DFT results

compound	space group	case	method	result	measured
SrZnOS	P6₃mc	-	r2SCAN meta-GGA	O p-orbital contribution to the top of the valence band 29 %	-
K2PdP2	Cmcm	-	DFT (PBE)	E_form -0.6 eV/atom	-
Na₃VO₄	I4̄2m	non-spin-polarized	r2SCAN meta-GGA	E_form -2.3 eV/atom	Na3VO4 (phase not stated): formation enthalpy -420.2 kcal/mol (298 K)
KCoPdF₆	P1	-	r2SCAN+U	E_form -2.1 eV/atom	-
FePdOCl₃	P2₁/m	transition: Néel	r2SCAN+U+rVV10 fit to orders	Weiss temperature θ from a fit to spin-configuration energies -537 K; spin-wave bandwidth from exchange constants fitted to magnetic orderings 49 meV; magnon velocity from energy mapping 23.2 km/s	-
RbIn(SeO₄)₂	R3̄	-	HSE06 hybrid DFT	calculated smallest valence-to-conduction band separation at the same k-point 5.24 eV; mass density 3.98 g cm⁻³; decomposition energy (negative if stable) -39 meV/atom	-
Mn₂RuBr₇	C2/m	double counting: following, kelvin: 600	PBEsol+DMFT at 600 K, paramagnetic	E_g (DMFT, paramagnetic) 0.7 eV; largest long-lived local moment along one axis in paramagnetic DMFT 4.9 μB; largest equal-time local moment along one axis in DMFT 4.86 μB	-
KLi2Sb	R-3m	-	r2SCANh	net magnetic moment μ 0.0 μ_B/atom	-
Li₄SnO₄	C2/m	-	r2SCAN meta-GGA	E_form -2.0 eV/atom	-
PbCO₃	R3̄c	-	r2SCAN meta-GGA	volume per atom 15 Å^3/atom	PbCO3 (Pnma): volume 13.50 Å³/atom (diffraction)
NbI₃	C2/m	-	r2SCAN+rVV10	volume per atom 37 Å^3/atom	-
GdMg₈Rh	P4/m	-	r2SCAN meta-GGA	net magnetic moment μ 0.8 μ_B/atom	-
Mn₄Fe₄N	I4/mmm	-	r2SCAN meta-GGA	volume per atom 12 Å^3/atom	-
Li₂NiH₆	P3̄m1	-	r2SCAN meta-GGA	volume per atom 9 Å^3/atom	-
Cd2Sb2O7	Fd-3m	-	r2SCAN meta-GGA	E_form -1.5 eV/atom	-
GeNBr	Pca2₁	-	r2SCAN meta-GGA	mass density 4.24 g cm⁻³; decomposition energy (negative if stable) -3 meV/atom; atomisation energy per atom 3.72 eV/atom	-